Calculated properties

We ran HSEsol on monoclinic Cu2HgSnTe3Se (Cm) and found that its theoretical least direct gap is 0.37 eV, its density is 6.76 g/cm³ and its energy above competing phases is 9 meV/atom.
We ran HSE on SiPN3 (Pmn21) and found that its theoretical least direct gap is 5.48 eV.
When tetragonal cobalt dioxide (I4/m) is calculated with HSE, the theoretical least direct gap is 1.93 eV.
When tetragonal SrCaMnO4 (I4mm) is calculated with r²SCAN, the theoretical least direct gap is 1.29 eV.
When monoclinic Sb4Te3Se3 (Cm) is calculated with HSE, the theoretical least direct gap is 0.31 eV.
When CaLa2GeO6 (R-3) is calculated with HSE, the theoretical least direct gap is 6.56 eV.
When InAl4Sb5 (Imm2) is calculated with HSE, the theoretical least direct gap is 1.68 eV.
We ran HSE on monoclinic Mg2ZnS3 (Cc) and found that its theoretical least direct gap is 4.10 eV.
We ran HSE on monoclinic Sr2Sc2O5 (C2/m) and found that its theoretical least direct gap is 5.29 eV and its theoretical band gap with spin-orbit coupling is 5.26 eV.
We ran HSE on monoclinic CuCd2AlSe4 (Cm) and found that its theoretical least direct gap is 1.19 eV.
When monoclinic Cr2(PO4)(P2O7) (Cc) is calculated with HSE, the theoretical least direct gap is 1.37 eV, the density is 3.24 g/cm³ and the energy above competing phases is 53 meV/atom.
We ran HSE on monoclinic K2Cu(C2O4)2·4H2O (P2_1/c) and found that its theoretical least direct gap is 4.57 eV.
When trigonal ZnInAlS4 (P3m1) (treated as non-magnetic) is calculated with r²SCAN, the theoretical least direct gap is 1.08 eV.
When monoclinic MgSnF4 (C2) is calculated with HSE, the theoretical least direct gap is 4.49 eV and the theoretical band gap with spin-orbit coupling is 4.42 eV.
We ran HSE on hexagonal Ba4OF6 (P6_3mc) and found that its theoretical least direct gap is 5.41 eV, its density is 5.01 g/cm³ and its energy above competing phases is 55 meV/atom.
We ran HSE on rhombohedral Bi2Ge3Se6 (R-3m) and found that its theoretical least direct gap is 0.65 eV and its theoretical band gap with spin-orbit coupling is 0.26 eV.
We ran HSE on orthorhombic CuBSeS (I2_12_12_1) and found that its theoretical least direct gap is 2.58 eV.
When Cs2O (Fm-3m) is calculated with HSE, the theoretical least direct gap is 2.96 eV. In experiments on Cs2O (R-3m), the smallest direct gap is 2.2 eV (powder, 4.2 K, optical absorption).
When monoclinic Y2(SeO3)2(SeO4) (C2/c) is calculated with HSE, the theoretical least direct gap is 5.77 eV, the density is 3.86 g/cm³ and the energy above competing phases is 29 meV/atom.
When orthorhombic Ba2Si5N8 (Pmn2_1) is calculated with HSE, the theoretical least direct gap is 4.13 eV. When it is measured, the optical gap is 4.0 eV (reflection spectrum).
We ran HSE on Ba2Sr2Bi2O (I4/mmm) and found that its theoretical least direct gap is 0.97 eV.
When rhombohedral InSnTe (R-3m) is calculated with HSE, the theoretical least direct gap is 0.33 eV.
We ran r²SCAN+U on rhombohedral Co10Ge3O16 (R-3m) and found that its theoretical least direct gap is 2.46 eV.
We ran r²SCANh on triclinic LaBi3Ni4O12 (P1) and found that its theoretical least direct gap is 0.99 eV, its density is 8.79 g/cm³ and its energy above competing phases is 59 meV/atom.